HSE predicts that SbFeO3 (R3c) (remark: not the ground state) has a net magnetic moment μ of 1.0 Bohr magnetons per atom.
optB86b-vdW gives MgLa2CoO6 (R-3) a net magnetic moment μ of 0.1 Bohr magnetons per atom.
GGA-PBEsol predicts that TiCo2Zn3 (Cmmm) has a net magnetic moment μ of 0.2 Bohr magnetons per atom.
BLYP predicts that Rb2NaMnH6 (P-3m1) has a net magnetic moment μ of 0.2 Bohr magnetons per atom.
OFR2 predicts that Co4PdPt3 (P-6m2) has a net magnetic moment μ of 1.1 Bohr magnetons per atom.
HSE03 gives cubic PuAl3 a net magnetic moment μ of 0.0 Bohr magnetons per atom.
r²SCAN gives Co5Pt4Ni (P3m1) a net magnetic moment μ of 1.2 Bohr magnetons per atom.
HSE predicts that KNaMnH6 (P4/nmm) has a net magnetic moment μ of 0.3 Bohr magnetons per atom.
PBEsol0 gives SrCaFeN2 (C2/m) a net magnetic moment μ of 0.0 Bohr magnetons per atom.
BLYP gives CrFe3 (P4/mmm) (remark: doubtful) a net magnetic moment μ of 1.5 Bohr magnetons per atom.
r²SCAN gives OsPt4Ni3 (I4/mmm) a net magnetic moment μ of 0.5 Bohr magnetons per atom.
LDA gives Fe7InN2 (Fm-3m) (+1.5% biaxial strain in the (001) plane) (remark: doubtful) a net magnetic moment μ of 1.0 Bohr magnetons per atom.
GGA-PBEsol gives Hf2Ir2CoNiAl2 (P-4m2) a net magnetic moment μ of 0.1 Bohr magnetons per atom.
r²SCAN gives Cu2FeGaSe4 (I-42m) a net magnetic moment μ of 0.5 Bohr magnetons per atom.
As measured, Ca2CrSbO6 (P21/c) has a saturation moment per atom of 0.236 μB (powder, 5 K, magnetometry). WC gives Ca2CrSbO6 (C2/m) (↑↑↓ spin order) a net magnetic moment μ of 0.1 Bohr magnetons per atom.
WC predicts that TiHf2VO8 (C222) (ε_biax = +1% in the (100) plane) has a net magnetic moment μ of 0.1 Bohr magnetons per atom.